Formula & Space group & Case & Method & Remark & Top optical phonon [cm-1] & experimental value \\
\hline
KMg$_{4}$Sb$_{3}$ & P4/mmm, No. 123 & - & AM05 & without LO-TO splitting & 277 & - \\
ZrPtGa & P6$_{3}$/mmc, No. 194 & - & MACE-MPA-0 (machine-learned potential) & without LO-TO splitting & 217 & - \\
LuSnSbO$_{6}$ & P312, No. 149 & - & PBEsol & without LO-TO splitting & 659 & - \\
Sr$_{2}$NbO$_{4}$ & I4/mmm, No. 139 & - & PBEsol & without LO-TO splitting & 635 & - \\
Na$_{2}$InRhCl$_{6}$ & R3, No. 146 & - & PBEsol & without LO-TO splitting & 244 & - \\
Hf$_{3}$Ru$_{2}$Cu & P4/mmm, No. 123 & - & r2SCAN & without LO-TO splitting & 205 & - \\
NbRu2 & Fd-3m & - & r2SCAN & without LO-TO splitting & 290 & - \\
Pb$_{5}$C$_{3}$Ge$_{2}$ & I$\bar{4}$m2, No. 119 & - & HSE06 & without LO-TO splitting & 485 & - \\
BSiPN$_{4}$ & R3, No. 146 & +1.5% isotropic strain within the (10$\bar{1}$0) plane & r²SCAN+D4 & without LO-TO splitting & 1346 & - \\
In3Al3PAs5 & P3m1 & - & r2SCAN & without LO-TO splitting & 431 & - \\
TaNiGa & F$\bar{4}$3m, No. 216 & +1% isotropic strain within the (001) plane & PBEsol & without LO-TO splitting & 270 & - \\
ordered In$_{0.6}$Al$_{0.4}$P$_{0.4}$Sb$_{0.6}$ & R3m, No. 160 & -3% isotropic strain within the (0001) plane & r2SCAN & without LO-TO splitting & 430 & - \\
SrSnS$_{3}$ & R$\bar{3}$c, No. 167 & at the lattice parameters of BaSnS$_{3}$ & HSE06 & without LO-TO splitting & 327 & - \\
Bi$_{2}$Pd & I4/mmm, No. 139 & - & PBEsol & without LO-TO splitting & 104 & - \\
ordered Si$_{0.5}$Ge$_{0.5}$ & P3m1, No. 156 & external pressure of 1.5 GPa & HSE06 & without LO-TO splitting & 429 & Si0.5Ge0.5 (diamond-type random alloy, Fd-3m): highest zone-centre phonon = 490 cm⁻¹ (film, 300 K, Raman scattering) \\
ScVN$_{2}$ & R$\bar{3}$m, No. 166 & at the lattice parameters of ScTiN$_{2}$ & PET-MAD-S 1.6 (machine-learned potential) & without LO-TO splitting & 613 & - \\